Calculated properties

compound	symmetry	case	experimental value	theory	remark	net spin moment [Bohr magnetons per atom]
trigonal Pt$_7$Ni$_2$	P$\bar{3}$1m	-	-	DFT (LDA)	-	0.35
tetragonal LaCoNiAs$_2$	I$\bar{4}$m2	under uniaxial strain of -3% in the [001] direction	-	DFT-HSE06	-	0.41
cubic Rh$_7$Co	Fm$\bar{3}$m	-	-	HISS	not the ground state	0.43
trigonal Ni$_2$Pt	P$\bar{3}$m1	-	-	PBEsol+SOC	-	0.54
tetragonal Fe$_2$CrCSn	P4/mmm	under uniaxial strain of -3% in the [001] direction	-	DFT-r2SCAN	-	1.22
Fe3PtMn2	Cmmm	-	-	DFT-PBEsol	doubtful	0.22
Fe2Co	I4/mmm	at 8 GPa	-	DFT-PBEsol	-	2.27
tetragonal CoRh$_2$Ir	I$\bar{4}$m2	-	-	SCAN	-	0.62
CoNi2	I4/mmm	+1% biaxial strain in the (001) plane	-	mBEEF	-	1.07
tetragonal MnGa$_2$Se$_4$	I$\bar{4}$	-1.2% isotropic strain within the (001) plane	-	v2-sregTM	-	0.71
trigonal ZrV$_2$S$_4$Se$_2$	P$\bar{3}$m1	-2.25% isotropic strain within the (0001) plane	-	rVV10+SOC	-	0.22
rhombohedral La$_2$CoNiO$_6$	R$\bar{3}$	-	-	DFT-PBEsol	-	0.21
L21 TaCo$_2$Al	-	-1.5% isotropic strain within the (001) plane	unstrained TaCo2Al (Fm-3m): saturation moment per atom 0.375 μB	DFT-HSE06	-	0.50
orthorhombic Mn$_3$FeAl$_6$	Amm2	-	-	DFT-r2SCAN	doubtful: it relaxed to a cell whose proportions differ from the given one's by over 8%	1.06
B2 CoSi	-	-	-	DFT-r2SCAN	-	0.46
tetragonal K$_2$MnCl$_4$Br$_2$	I4/mmm	-	-	EV93	-	0.33